FeNi (space group R-3m) / rVV10 / net moment: 1.58 μB per atom [measured: FeNi (alloy, Fm-3m): saturation moment per atom 1.64 μB (magnetic induction)]
B4Fe2PtRh (space group Pm) / PBEsol / net moment: 0.12 μB per atom
Mo3ReS8 (space group P-6m2) / GFN1-xTB (tight binding) (remark: doubtful: it relaxed to a cell whose proportions differ from the given one's by over 8%) / elastic constant C33: 78.85 GPa / elastic constant C44: 5.10 GPa / Poisson's ratio (Hill average): 0.343
H2FeO2, sheet, +1% biaxial strain in its plane / r²SCAN / largest spin moment on one atom: 3.679 μB
Bi2Rb (space group Fd-3m) / r²SCAN / bulk modulus: 31 GPa
AuSe3 (space group P4/mmm) / LDA / volume: 20.9 Å³ per atom
CdHg2Te3 (space group P3m1) / Stillinger-Weber (force field) / volume: 33.8 Å³ per atom
CuZr (space group Pm-3m), uniaxial strain ε = +0.5% along [110] / r²SCAN / volume: 17.3 Å³ per atom